Calculated properties

compound	symmetry	case	experimental value	functional	remark	calculated smallest direct gap [eV]
K4BePAs	R3m	+3.38% shear strain between [1-100] and [0001]	-	HSE06@PBE	-	1.622
ordered InP0.75As0.25	Amm2	-	-	GGA-PBE	doubtful: the gap is so narrow that the bands may be crossed or inverted	0.130
wurtzite aluminium phosphide	P63mc	-	AlP (zincblende, F-43m): smallest direct gap 3.62 eV (300 K, excitonic gap, photoluminescence)	GW (G₀W₀@PBE)	-	3.375
Mg3SSeTe	P3m1	-	-	HSE06@PBE	-	2.311
alpha-aluminum oxide	R-3c	-	band gap 8.8 eV	GGA-PBE	-	5.853
ordered Cd0.5Zn0.5Te	P3m1	(0001)-plane biaxial strain: -2.4%, cell clamped out of plane	-	HSE06	-	1.562
Tl3GeF7	P4/mbm	biaxially strained by +0.8% in the (001) plane	-	LDA	-	3.354
InAl2N3	P3m1	-	-	GGA-PBEsol	-	1.136
m-hafnia	-	+2% strain along the [010] axis, no transverse cell relaxation	unstrained HfO2 (monoclinic, P21/c): smallest direct gap 5.61 eV (powder, 300 K, diffuse reflectance)	HSE06@PBE	-	5.895
LaOBiSe2	P4/nmm	-	-	LDA	-	0.799
zinc indate	Pnma	under 6 GPa	-	GGA-PBEsol	-	0.768
Zr3Si3N8	R3	+1.6% axial strain in the [0001] direction	-	HSE06@PBE	-	3.781
ordered Ge0.1Si0.9	Cm	under 3 GPa	-	GGA-PBEsol	-	0.780
ordered Mg0.5Zn0.5O	R-3m	-	Mg0.5Zn0.5O (alloy, P63mc): band gap 4.5 eV (film)	PBE+D3(BJ)	-	2.906
ordered LiTa0.5Nb0.5O3	R-3	+2% axial strain in the [1-100] direction	-	SCAN	-	3.354
Ga2O3	Ia-3	at 20 GPa	Ga2O3 (β, C2/m) at ambient pressure: smallest direct gap 4.9 eV (ARPES)	mBJ	-	5.179
ordered In0.375Ga0.5Al0.125Te	P3m1	-	-	HSE06@PBE	-	0.958
rock-salt gallium(III) nitride	Fm-3m	-	GaN (P63mc): band gap 3.36 eV (bulk)	LAK	-	3.446
TiO2	P21/c	on the lattice of HfO2	unstrained TiO2 (anatase, I41/amd): smallest direct gap 3.5 eV	vdW-DF-C09	-	2.485
Zn2PbPAs	P4mm	-	-	GGA-PBE	doubtful: the gap is so narrow that the bands may be crossed or inverted	0.583
Bi2Ag2SO3	Imm2	-	-	revTPSS	-	0.407
CdHfO3	C2/m	-	-	HSE06@PBE	-	4.553
Al2GaB3N6	Cm	+3% axial strain in the [100] direction	-	HSE06@PBE	-	5.302
Ba2ZrPbO6 (barium zirconium lead oxide)	P4/mmm	biaxially strained by -1.2% in the (001) plane	-	GGA-PBEsol	-	0.945
V2O5	C2/m	-	V2O5 (Pmmn): smallest direct gap 2.3 eV (powder, diffuse reflectance)	LDA	-	1.488
ScIn2GaO6	R3	-	-	HSE06	-	4.231
TiHf2SiO8	I-4m2	-	-	GGA-PBEsol	-	3.811
GaBP2	P3m1	biaxially strained by +2% in the (0001) plane	-	GW (G₀W₀@PBEsol)	-	1.530
LaBi2O4Cl	P4/mmm	+0.75% shear strain between [110] and [001]	unstrained LaBi2O4Cl (P21/c): band gap 2.79 eV (powder, optical absorption edge)	PBE0@PBE	-	3.418
HfZrSnS6	P3m1	+1.5% biaxial strain in the (0001) plane	-	vdW-DF-cx	-	1.300
LaLuAl2O6	P-3m1	-	-	PBE0@PBE	-	6.117
BaCaTi2O6	P4/mmm	-	-	GGA-PBEsol	-	1.980